* TaMoGe₂Si₂ (I4₁md): AM05 cell volume per atom 15 Å³/atom
* zinc-blende GaAs (F-43m), (110) surface, 4.1 Å film: DFT-LDA valence band maximum below the vacuum level 5.4 eV [experimental value: ionisation energy = 5.47 eV ((110) face)]
* HfTi2N3 (P2/m): r2SCAN+SOC density of states within about 0.4 eV of the Fermi energy 0.402 states/eV per atom
* YAl5N6 (P2/m): r2SCAN meta-GGA heat of formation -1.4 eV per atom